We ran HSE06 on monoclinic B6As5Sb (space group No. 6) (-1% isotropic strain within the (100) plane) and found that its calculated electronic band gap is 1.42 eV.
When H4NiO2F2 (space group C2/m) is calculated with HSE12s, the calculated electronic band gap is 7.29 eV.
We ran SCC-DFTB+LJ (tight binding) on monoclinic C20H14S2 (space group No. 14) (under 4 GPa) and found that its calculated electronic band gap is 1.56 eV.
In experiments on unstrained GaCuO2 (R-3m), the band gap is 2.55 eV (powder, optical absorption). We ran HSE06 on delafossite GaCuO2 ([1-100]–[0001] shear strain: +1.12%) (remark: doubtful: the k-points may have missed a band edge, or a crossing of bands) and found that its calculated electronic band gap is 2.42 eV.
When orthorhombic PF3 (space group No. 40) (+1.5% isotropic strain within the (100) plane) is calculated with QSGW, the calculated electronic band gap is 11.33 eV.
When rhombohedral BiSnSe3 (space group No. 148) is calculated with HSE06+D3 (remark: doubtful: two programs disagree under rev-vdW-DF2), the calculated electronic band gap is 0.64 eV.
When rhombohedral AuScTe2 (space group No. 166) is calculated with MS0, the calculated electronic band gap is 0.00 eV.
We ran PBEsol on monoclinic SnNiNa2O4 (space group No. 10) (spin spiral, turn angle 120°) and found that its calculated electronic band gap is 0.88 eV.
When orthorhombic Ni14MoV (space group No. 44) is calculated with PBEsol, the calculated electronic band gap is 0.00 eV.
In experiments on unstrained PtGe (B31, Pnma), the band gap is 0 eV (a metal, no gap). We ran HSE06 on PtGe (space group P63/mmc) (on the lattice of ZrGe) and found that its calculated electronic band gap is 0.00 eV.
We ran BLYP on orthorhombic Pb3SSeTe (space group No. 44) (in the Sn3SSeTe lattice) and found that its calculated electronic band gap is 0.55 eV.
We ran WC on Pb3CdSe4 (space group I4/mmm) (at 6 GPa) and found that its calculated electronic band gap is 0.00 eV.